DFT results

crystal & symmetry & method & B0 [GPa] & observed \\
\hline
alpha-Ca & - & LAK & 19 & bulk modulus = 17.2 GPa (fcc, 298 K, annealed) \\
Ca(OH)2 & P-3m1 & HSE06+D3 & 42 & bulk modulus = 32.2 GPa (single crystal, Brillouin scattering) \\
lime (CaO) & - & vdW-DF2 & 105 & bulk modulus = 113 GPa \\
diamond cubic Si & Fd-3m & SCAN & 100 & bulk modulus = 102 GPa (diamond structure, single crystal) \\
orthorhombic Li2GeO3 & Cmc2_1 & GGA-PBE & 68 & - \\
rhombohedral PrAlO3 & - & revTPSS & 197 & - \\
cubic CsPbCl3 & - & BEEF-vdW & 22 & bulk modulus = 20.5 GPa (cubic perovskite, single crystal, 323 K, adiabatic, Hill average from single-crystal elastic constants, ultrasonic pulse) \\
CaCu5-type LaNi5 & P6/mmm & revPBE & 126 & bulk modulus = 137.4 GPa (ultrasound) \\